First-principles data

According to PW91, the lithium manganese tantalum oxide Li$_2$MnTa$_3$O$_8$ [R3m] has a magnetic moment of 0.31 μB per atom. According to PBE+U, the lanthanum iron aluminum oxide La$_2$FeAlO$_6$ [Fm$\bar{3}$m] (at p = 3 GPa) has a magnetic moment of 0.50 μB per atom. At the GGA-PBEsol level, the copper manganese oxide CuMnO$_2$ [P$\bar{1}$] (+2.4% equibiaxial strain in (100)) shows a magnetic moment of 0.00 μB per atom. According to GGA-PBEsol, CrSe2 [P-3m1] (+3% uniaxial strain along [11-20]) has a magnetic moment of 0.75 μB per atom. At the revPBE level, GeFe2O4 [Fd-3m] (at 3 GPa) shows a magnetic moment of 1.14 μB per atom. According to DFT-LDA, the Co-Ag compound CoAg [P$\bar{6}$m2] (-3% equibiaxial strain in (11$\bar{2}$0)) has a magnetic moment of 0.82 μB per atom. At the DFT-LDA level, the iron nickel oxide Fe$_5$NiO$_8$ [R$\bar{3}$m] (+0.5% equibiaxial strain in (0001)) (remark: not the ground state; doubtful: the cells may be in different spin or electronic states, so their differences needn't come from the stated change) shows a magnetic moment of 1.58 μB per atom. At the GGA-PBEsol level, the Co-Ni compound CoNi$_3$ [R$\bar{3}$m] (-1.5% equibiaxial strain in (0001)) shows a magnetic moment of 0.86 μB per atom. Experimentally, unstrained Co0.25Ni0.75 (alloy, Fm-3m) has a saturation moment per atom of 0.89 μB. According to r2SCAN+rVV10, Heusler MnPd$_2$Sb (uniaxially strained by +1.6% along [001]) has a magnetic moment of 1.12 μB per atom. Experimentally, unstrained MnPd2Sb (Fm-3m) has a saturation moment per atom of 1.1 μB (powder). According to r2SCAN meta-GGA, V2WMoS8 [P-6m2] (+1.5% biaxial strain in the (0001) plane) has a magnetic moment of 0.17 μB per atom. At the GGA-PBEsol level, the vanadium aluminum oxide VAlO$_3$ [R$\bar{3}$] (biaxially strained by -4.5% in the (0001) plane, cell otherwise fixed) shows a magnetic moment of 0.20 μB per atom. According to r2SCAN meta-GGA, SrMnSO$_2$ [P4/mmm] has a magnetic moment of 0.00 μB per atom.